Simulation summary

| compound | symmetry | system | method | remark | result | measured |
|---|---|---|---|---|---|---|
| Cs₂KCo₃Se₆ | C2/m | -2.4% biaxial strain in the (100) plane | MACE-MPA-0 (machine-learned potential) | - | cell volume per atom 22.6 Å³ per atom | - |
| Au₈Al | I4/mmm | - | HSE03 | doubtful | density of states within about 0.2 eV of the Fermi energy 0.284 states/eV per atom | - |
| ordered MgS₀.₅Se₀.₅ | R3̄m | +1% biaxial strain in the (0001) plane | hybrid DFT (HSE06) | - | calculated E_g (direct) 3.685 eV; strain energy 1.732 meV/atom; half-trace of the in-plane stress tensor (compression negative) 1.561 GPa | - |
| La₄N₂O₃ | C2/m | - | DFT (r2SCAN) | without LO-TO splitting | maximum zone-center phonon frequency (no LO-TO splitting) 577 1/cm | - |
| Sc₂Bi₃Sb₃S₁₂ | R3 | - | DFT (r2SCAN) | - | enthalpy of formation -0.79 eV atom⁻¹ | - |
| ε-Ag3Sn | Pmmn | -2% biaxial strain in the (001) plane | DFT (PBEsol) | without LO-TO splitting | maximum zone-center phonon frequency (no LO-TO splitting) 174 1/cm | - |
| ZrHf₂CN₂ | Imm2 | - | DFT (PBEsol) | - | incompressibility 266 GPa | - |
| HfSSe | P3m1 | on the lattice of MoSSe | DFT (r2SCAN) | - | calculated bandgap energy 0.00 eV | - |
| Cu₂TiP₂ | P3̄m1 | - | DFT (r2SCAN) | without LO-TO splitting | maximum zone-center phonon frequency (no LO-TO splitting) 348 1/cm | - |
| AgCd₂AlTe₄ | I4̄2m | - | DFT (PBEsol) | - | cell volume per atom 32.0 Å³ per atom | - |
| ordered Mg₀.₅Cd₀.₅O | Pmmn | - | hybrid DFT (HSE06) | - | calculated bandgap energy 2.35 eV | - |
| wolframite-type MgWO₄ | P2/c | -1% biaxial strain in the (001) plane | DFT (PBEsol) | without LO-TO splitting | maximum zone-center phonon frequency (no LO-TO splitting) 911 1/cm | unstrained MgWO4 (wolframite, P2/c): highest zone-centre phonon = 916.8 cm⁻¹ (298 K, highest Raman-active mode, Ag; infrared modes not listed, Raman spectroscopy) |
| alpha-B | R3̄m | +2.4% biaxial strain in the (0001) plane, other dimensions held | DFT (LDA) | - | strain energy 14.00 meV/atom; half-trace of the in-plane stress tensor (compression negative) 12.71 GPa | - |
| ordered Ge₀.₁₂₅Si₀.₈₇₅ | P4̄m2 | +4.5% biaxial strain in the (001) plane | DFT (LDA) | - | cell volume per atom 21.0 Å³ per atom | - |
| In2TeMoO8 | Cmmm | - | HISS | - | calculated E_g (direct) 2.755 eV; harmonic average of the effective mass of holes over crystal directions 1.142 m_0 | - |
| Ga6AlP3As4 | R3m | - | hybrid DFT (HSE06) | - | calculated bandgap energy 1.80 eV | - |
| LiZnP | P6₃mc | - | DFT (PBEsol) | without LO-TO splitting | maximum zone-center phonon frequency (no LO-TO splitting) 347 1/cm | LiZnP (F-43m): highest zone-centre phonon = 363 cm⁻¹ (Raman scattering) |
| LaCoGa5 | P4/mmm | - | vdW-DF2 | without LO-TO splitting | maximum zone-center phonon frequency (no LO-TO splitting) 193 1/cm | - |
| TiRh₂In | P4/mmm | - | DFT (r2SCAN) | - | density of states within about 0.2 eV of the Fermi energy 0.635 states/eV per atom; average Fermi velocity 3.302 10⁵ m/s; directionally averaged bare plasma frequency 3.769 eV; bare in-plane plasma frequency ω_p,ab 4.378 eV; ω_p ∥ c 2.071 eV; direction-averaged ρλ 13.98 10⁻¹⁶ Ω m² | - |
| Ti₂VCN₂ | I4/mmm | - | DFT (LDA) | - | density of states within about 0.2 eV of the Fermi energy 0.390 states/eV per atom | - |
| Rb₂CaCdAs₂ | P4̄m2 | - | DFT (PBEsol) | - | calculated bandgap energy 0.61 eV | - |
| MgTa₂O₆ | P4₂/mnm | +3% biaxial strain in the (001) plane | hybrid DFT (HSE06) | - | calculated E_g (direct) 4.302 eV | unstrained MgTa2O6 (P42/mnm): band gap = 4.28 eV (absorption edge in optical transmission) |
| Li2TiF6 | P-31m | +1.12% shear strain between [0001] and [1-100] | DFT (PBEsol) | - | strain energy 0.170 meV/atom; σ_shear 0.479 GPa | - |
| CaZnF4 | I41/a | - | DFT (r2SCAN) | - | lowest zone-center optical phonon frequency (negative if imaginary) 78.95 1/cm; orientationally averaged electronic relative permittivity ε_r,∞ 2.272; long-wavelength index of refraction (isotropic average) 1.507; optical anisotropy Δn (n_e − n_o) -0.009 | refractive index = 1.465 (at 589 nm, in the basal plane) |
| Zr₃Ir₂RhAl₃ | P6̄2m | - | PET-MAD-S 1.6 (machine-learned potential) | without LO-TO splitting | maximum zone-center phonon frequency (no LO-TO splitting) 323 1/cm | - |
| bismuthinite (Bi₂S₃) | - | +3.6% shear strain between [010] and [100] | DFT (LDA) | - | calculated bandgap energy 1.29 eV | unstrained Bi2S3 (Pnma): band gap = 1.3 eV (direct) |
| VIr5 | Cmmm | - | hybrid DFT (HSE06) | - | cell volume per atom 13.7 Å³ per atom | - |
| CsAcSe2 | P63/mmc | +1.6% biaxial strain in the (11-20) plane, other dimensions held | DFT (r2SCAN) | - | strain energy 4.307 meV/atom; half-trace of the in-plane stress tensor (compression negative) 1.067 GPa | - |
| NbTiGeSi₃ | C2 | - | hybrid DFT (HSE06) | - | enthalpy of formation -0.55 eV atom⁻¹ | - |
| Sr₂GeSe₃ | P3̄m1 | - | DFT (r2SCAN) | doubtful | harmonic average of the effective mass of holes over crystal directions 0.993 m_0 | - |
| Co₉Ni₂Ir | P6̄2m | - | DFT (r2SCAN) | - | total magnetic moment per atom 1.53 μB per atom | - |
| beta-Si3N4 | P63/m | +0.5% biaxial strain in the (0001) plane | r²SCAN+rVV10 | - | cell volume per atom 10.4 Å³ per atom | unstrained Si3N4 (P63/m): volume = 10.39 Å³/atom (150 K, diffraction) |